Mn2CoGa (space group F-43m), +2.4% biaxial strain in the (111) plane by WC → net moment 1.82 μB/atom; vs experiment: unstrained Mn2CoGa (F-43m): saturation moment per atom = 0.5125 μB (polycrystal, 5 K, SQUID VSM magnetisation)
L12 CrNi3, +2% uniaxial deformation along [001] by hybrid DFT (HSE06) → net moment 1.31 μB/atom
L12 CrPd3 (space group Pm-3m), -1.5% uniaxial deformation along [001] by MS0 → net moment 0.00 μB/atom
ZrWFe2 (space group P4/mmm) by DFT-LDA → net moment 0.47 μB/atom
VZr2S3Se3 (space group P3m1) by hybrid DFT (HSE06) → net moment 0.11 μB/atom
EuNi3 (space group R-3m) by DFT (r2SCAN) → net moment 1.51 μB/atom
RhNi2Ag3 (space group P4/mmm) by hybrid DFT (HSE06) → net moment 0.53 μB/atom
Mn3HgTe4 (space group P1), +3% uniaxial strain along [010], other dimensions held by HSE12s → net moment 0.00 μB/atom
CoPt (space group P4/nmm), cell parameters taken from RuPt by LDA+SOC → net moment 1.01 μB/atom; vs experiment: unstrained CoPt (tetragonal, P4/mmm): saturation moment per atom = 1.18 μB
MnCoZn4 (space group P4/mmm) by DFT (PBEsol) → net moment 0.42 μB/atom
NiRhF6 (space group R-3) by OFR2 → net moment 0.37 μB/atom
CuAl2-type FeGe2, +1.6% isotropic strain within the (110) plane by LAK → net moment 0.65 μB/atom
ScNb2Mn3 (space group P4/mmm) by DFT (r2SCAN) → net moment 1.09 μB/atom
BaSrFe2C6 (space group Fm-3m), cell parameters taken from BaSrFe2O6 by DFT (PBEsol) → net moment 0.42 μB/atom
TaCuCo4 (space group F-43m) by DFT (PBEsol) → net moment 0.45 μB/atom
Fe2Al (space group P-3m1) by hybrid DFT (HSE06) → net moment 1.76 μB/atom
PrAgGa2Al (space group I-4m2) by DFT (r2SCAN) → net moment 0.46 μB/atom
B19 TiAu martensite, -2% isotropic strain within the (100) plane by DFT-LDA → net moment 0.00 μB/atom
VCo3Al2 (space group P4/mmm), +2.4% uniaxial deformation along [001] by DFT (r2SCAN) → net moment 0.39 μB/atom
Ti4NbCo (space group P4/mmm), +4.5% shear deformation between [001] and [100] by hybrid DFT (HSE06) → net moment 0.17 μB/atom
MnNiIrPt (space group Pmmm) by DFT (r2SCAN) → net moment 1.13 μB/atom
MoWAu10 (space group C2/m) by r2SCAN+D3(BJ) → net moment 0.10 μB/atom
ilmenite-type NaMnCl3, -3% isotropic strain within the (11-20) plane by PBEsol+SOC → net moment 1.00 μB/atom
Ca2NiN2 (space group I4/mmm) by DFT (PBEsol) (remark: doubtful: it relaxed to a cell whose proportions differ from the given one's by over 8%) → net moment 0.00 μB/atom
1T-VTe2 by DFT-LDA → net moment 0.26 μB/atom
SrCo3Ga2 (space group P6/mmm), on the lattice of SrIr3Ga2 by hybrid DFT (HSE06) → net moment 0.83 μB/atom
CrNb2CN2 (space group Immm), -1.5% isotropic strain within the (010) plane by hybrid DFT (HSE06) → net moment 0.00 μB/atom
Co4Ni (space group I4/m) by DFT (PBEsol) → net moment 1.41 μB/atom
Ta3MnRh4 (space group I4/mmm) by HSE12s → net moment 0.55 μB/atom
Ag2FeBr4 (space group Cmmm) by LAK → net moment 0.57 μB/atom
CdRuF6 (space group R-3) by DFT (PBEsol) → net moment 0.25 μB/atom
Mn2AlB2 MAB phase (space group Cmmm), +3% biaxial strain in the (001) plane by r2SCAN+rVV10 → net moment 0.29 μB/atom